DFT results

## PtCuIr (F-43m)
PBEsol results
mean density of states in a window of roughly ±0.2 eV centred on EF: 1.814 states/eV per atom
Fermi-surface average of vF: 2.405 10⁵ m/s

## AlTaO4 (aluminum orthotantalate) (Cmc21), at a pressure of 10 GPa
r2SCAN results
computed lowest direct bandgap: 3.454 eV

## BaSrSnTiO6 (Pmmm), uniaxial strain ∥ [001]: +1.5%
PBEsol results
computed lowest direct bandgap: 2.927 eV

## GeZnO2 (Pmc21)
WC results
remark: without LO-TO splitting
ω_max(Γ): 652 cm⁻¹

## LiCoMo2O8 (C2/c)
PBE+U results
maximum local spin moment: 3.060 Bohr magnetons

## zinc-blende tin monocarbide
LDA results
cell volume per atom: 15.9 Å³ per atom

## CuS (cupric sulfide) (Pmmn)
PBE+D3(BJ) results
cell volume per atom: 15.3 Å³ per atom
experiment: CuS (P63/mmc): volume = 16.97 Å³/atom (diffraction)

## IrCu (P4/mmm)
PW91 results
frequency of the lowest Γ-point optical mode (negative values denote imaginary frequencies): 156.1 cm⁻¹

## beta-GaS (P63/mmc), -2.25% biaxial strain in the (0001) plane
PBE+D3(BJ) results
frequency of the lowest Γ-point optical mode (negative values denote imaginary frequencies): 29.61 cm⁻¹

## ZrMoN2 (P-6m2), applied [1-100]–[11-20] shear of +4.5%
PBEsol results
mean density of states in a window of roughly ±0.2 eV centred on EF: 0.527 states/eV per atom
E_strain: 9.858 meV per atom
shear stress component: 6.487 GPa

## Ga2Al2Sb3As (Cm)
r2SCAN results
electron effective mass m*: 0.10 m0

## Ti2Ag (I4/mmm)
LDA results
remark: without LO-TO splitting
ω_max(Γ): 298 cm⁻¹

## 1T-Li2MnO2
SevenNet-l3i5 (machine-learned potential) results
cell volume per atom: 9.6 Å³ per atom
experiment: volume = 9.38 Å³/atom (diffraction)

## ordered Mg0.5Zn0.5O (P3m1), uniaxial strain ∥ [0001]: -2%
HSE06@PBE results
computed VBM–CBM gap: 3.63 eV
experiment: Mg0.5Zn0.5O (alloy, P63mc): band gap = 4.5 eV (film)

## La2RuAlO6 (P4/mmm)
SevenNet-l3i5 (machine-learned potential) results
elastic stiffness coefficient c44: 46.04 GPa

## PbGeSe3 (P3m1), (0001) plane strained biaxially by -3%
rVV10 results
perpendicular strain ε⊥ along the (0001) normal: 4.318 %